{"formula": "PtPd4Cu4", "sg": "No. 139", "xc": "r2SCAN meta-GGA", "N(E) within ~0.2 eV of E_F [states/eV per atom]": 0.683}
{"formula": "AgCu", "sg": "No. 166", "case": "(11-20) slab, thickness t = 4.1 Å", "xc": "r2SCAN meta-GGA", "N(E) within ~0.2 eV of E_F [states/eV per atom]": 0.280}
{"formula": "Ba2Cd2As3", "sg": "No. 12", "case": "neutral Va_As (7-fold site), supercell size: 42 atoms, reference: pure elements", "xc": "DFT (PBEsol)", "E_form [eV]": 2.30}
{"formula": "TiSn4S8Se2", "sg": "No. 12", "xc": "TM", "remark": "doubtful: it includes the strain energy of another functional's geometry", "formation enthalpy [eV per atom]": -0.68}
{"formula": "Ta2Nb9", "sg": "No. 12", "xc": "PET-OMat-S (machine-learned potential)", "lowest zone-center optical phonon frequency (negative if imaginary) [1/cm]": 86.19}
{"formula": "Fe3Ge", "sg": "No. 225", "xc": "DFT-LDA", "N(E) within ~0.2 eV of E_F [states/eV per atom]": 0.860, "average v_F [10⁵ m/s]": 2.504, "spin polarisation in the vicinity of the Fermi level [%]": -22.53, "maximum site-projected spin moment [μ_B]": 2.521, "lab value": "Fe3Ge (Pm-3m): ordered moment 2.2 μB (for Fe, by magnetisation measurements)"}
{"formula": "Y3RhZn2", "sg": "P4/mmm", "case": "neutral Zn-on-Y antisite (14-fold site), 24-atom cell, from the pure elements", "xc": "DFT-LDA", "remark": "doubtful: it includes the strain energy of another functional's geometry", "E_form [eV]": 1.58}
{"formula": "Hf2TiSe4Te2", "sg": "No. 12", "case": "ultrathin sheet, 2 monolayers", "xc": "optB86b-vdW", "N(E) within ~0.2 eV of E_F [states/eV per atom]": 0.271}
{"formula": "Sn3S4Se2", "sg": "No. 146", "case": "ultrathin sheet, 3 monolayers", "xc": "MS-PBEl", "directional harmonic mean hole mass ⟨1/m_h*⟩⁻¹ [mₑ]": 0.548}
{"formula": "MgZn3Se3Te", "sg": "No. 38", "case": "neutral Va_Mg, supercell size: 32 atoms, reference: pure elements", "xc": "DFT (PBEsol)", "E_form [eV]": 4.21}
{"formula": "CaMnIrGe2", "sg": "No. 119", "case": "(100) slab, thickness t = 4.0 Å", "xc": "PBEsol+SOC", "N(E) within ~0.2 eV of E_F [states/eV per atom]": 0.671, "maximum site-projected spin moment [μ_B]": 3.644, "maximum absolute site-resolved orbital moment m_orb [μ_B]": 0.044}
{"formula": "calcite-type FeBO3", "sg": "R-3c", "case": "Mn substituting for Fe, 1 in 8", "xc": "r2SCAN meta-GGA", "net spin magnetisation per cell [μ_B]": 1, "maximum site-projected spin moment [μ_B]": 4.112}
{"formula": "LiLa2SbO6", "sg": "No. 14", "case": "(010) slab, thickness t = 8.6 Å", "xc": "HSEsol+SOC", "computed bandgap energy [eV]": 3.95}
{"formula": "LiSrBi", "sg": "No. 129", "case": "Cd_Li, 1 of 8 replaced", "xc": "SevenNet-0 (machine-learned potential)", "substitution energy E_sub [eV]": 0.79}
{"formula": "Sc2Cu2Sn", "sg": "No. 65", "case": "(110) slab, thickness t = 3.9 Å", "xc": "r2SCAN+SOC", "specific surface energy [J m-2]": 1.54}
{"formula": "Cd2SeTe", "sg": "No. 122", "xc": "r2SCAN meta-GGA", "computed E_g (direct) [eV]": 1.026}